Simulation summary

cubic NbC, uniaxial strain ε = +1.5% along [111] by DFT-r2SCAN => mean atomic volume 11.3 Å³/atom; vs experiment: unstrained NbC (Fm-3m): volume = 11.16 Å³/atom (diffraction)
Ga2BP3 (space group Cmc21), -0.75% uniaxial strain along [010] by DFT-r2SCAN => cell length a 10.91 Å, b 6.232 Å, unit-cell edge length c 5.955 Å, crystal density 3.990 g cm⁻³, ⟨d$_{NN}$⟩ 2.104 Å, shortest P–neighbor distance in the first coordination shell 1.982 Å
KGaO$_{2}$ (space group P6$_{3}$/mmc) by LDA (VWN) (remark: doubtful) => directionally averaged hole effective mass (harmonic mean) 1.525 m_0
YPd$_{2}$Al (space group R$\bar{3}$m) by SCAN => formation energy -1.04 eV/atom